Computed values

We ran PBEsol on CrOCl (space group No. 59) (remark: in its own antiferromagnetic order) and found that its net magnetic moment μ is 0.00 μ_B/atom.

When olivine Co2SiO4 is calculated with AM05 (remark: in its own antiferromagnetic order), the net magnetic moment μ is 0.00 μ_B/atom.

We ran optB88-vdW on Ti5Si3 (space group No. 193) and found that its net magnetic moment μ is 0.00 μ_B/atom.

When tenorite (CuO) is calculated with HSE06+D3 (remark: in its own antiferromagnetic order), the net magnetic moment μ is 0.00 μ_B/atom.

We ran r2SCAN+D3 on LiEuPSe4 (space group No. 40) (remark: in its own antiferromagnetic order) and found that its net magnetic moment μ is 0.00 μ_B/atom.

We ran PBE+D3 on orthorhombic GdFeO3 (remark: in its own antiferromagnetic order) and found that its net magnetic moment μ is 0.00 μ_B/atom. Experiment gives it a saturation moment per atom of 0.0098 μB (orthoferrite, in a saturating field, weak ferromagnetic moment of canted antiferromagnet).

We ran OFR2 on Co2Al5 (space group No. 194) and found that its net magnetic moment μ is 0.00 μ_B/atom.

When alpha-CoI2 is calculated with vdW-DF2 (remark: in its own antiferromagnetic order), the net magnetic moment μ is 0.00 μ_B/atom.

We ran HSE06 on pyrite-type NiS2 (space group Pa-3) (remark: in its own antiferromagnetic order) and found that its net magnetic moment μ is 0.00 μ_B/atom.

When LaCoGe3 (space group No. 107) is calculated with r²SCAN, the net magnetic moment μ is 0.00 μ_B/atom.

When M-type hexaferrite BaFe12O19 is calculated with r2SCANh, the net magnetic moment μ is 0.62 μ_B/atom. As measured, it has a saturation moment per atom of 0.622 μB (hexaferrite).

We ran PBEsol on TaNi3 (space group No. 11) and found that its net magnetic moment μ is 0.00 μ_B/atom.

When A15 Nb3Ge (space group No. 223) is calculated with rVV10, the net magnetic moment μ is 0.00 μ_B/atom.

We ran r2SCAN+rVV10 on Sr2YbNbO6 (space group P21/c) and found that its net magnetic moment μ is 0.10 μ_B/atom.

When MgCr2O4 (space group No. 227) is calculated with rVV10 (remark: in its own antiferromagnetic order), the net magnetic moment μ is 0.00 μ_B/atom.

We ran BLYP on L21 Ni2HfGa and found that its net magnetic moment μ is 0.00 μ_B/atom.

We ran optB86b-vdW on 1T-NiTe2 (space group No. 164) and found that its net magnetic moment μ is 0.00 μ_B/atom.

We ran B3LYP on EuIrGe3 (space group I4mm) and found that its net magnetic moment μ is 1.39 μ_B/atom. Measurements on EuIrGe3 (I4mm) find a saturation moment per atom of 1.4 μB (single crystal, in a saturating field, high-field magnetization).

When Eu3In2P4 (space group No. 58) is calculated with HSEsol, the net magnetic moment μ is 2.33 μ_B/atom.

When CeN (space group No. 225) is calculated with SCAN, the net magnetic moment μ is 0.34 μ_B/atom.

When SrMn2As2 (space group No. 164) is calculated with optB88-vdW (remark: in its own antiferromagnetic order), the net magnetic moment μ is 0.00 μ_B/atom.

We ran BEEF-vdW on B2 YRh (space group Pm-3m) and found that its net magnetic moment μ is 0.00 μ_B/atom.

We ran rev-vdW-DF2 on LuCo3B2 (space group No. 191) and found that its net magnetic moment μ is 0.00 μ_B/atom.

When D022 VPt3 is calculated with OFR2, the net magnetic moment μ is 0.22 μ_B/atom. As measured, it has a saturation moment per atom of 0.025 μB (4.2 K, high-field magnetization to 150 kOe).

We ran r²SCAN on V (space group Im-3m) and found that its net magnetic moment μ is 0.00 μ_B/atom.

We ran r2SCANh on HfMo2 (space group No. 227) and found that its net magnetic moment μ is 0.00 μ_B/atom.

We ran B3LYP on 211 MAX phase Ti2AlC and found that its net magnetic moment μ is 0.06 μ_B/atom.

We ran vdW-DF-cx on FeGe2 (space group I4/mcm) (remark: in its own antiferromagnetic order) and found that its net magnetic moment μ is 0.00 μ_B/atom.

We ran HSEsol on EuAuSb (space group No. 194) and found that its net magnetic moment μ is 2.33 μ_B/atom. In experiments on it, the saturation moment per atom is 2.28 μB (single crystal, in a saturating field, along c, Isothermal magnetization at 2 K).

When B20 FeGe is calculated with r2SCAN+D4 (remark: in its own antiferromagnetic order), the net magnetic moment μ is 0.00 μ_B/atom. When it is measured, the saturation moment per atom is 0.5 μB (B20, bulk, field-saturated helimagnet).

We ran BEEF-vdW on MgCu2-type ZrFe2 and found that its net magnetic moment μ is 1.08 μ_B/atom. Measurements on it find a net moment of 1.05 μB/atom (at 4.2 K).

We ran revPBE+D3 on Fe2Ge3 (space group No. 116) and found that its net magnetic moment μ is 0.00 μ_B/atom.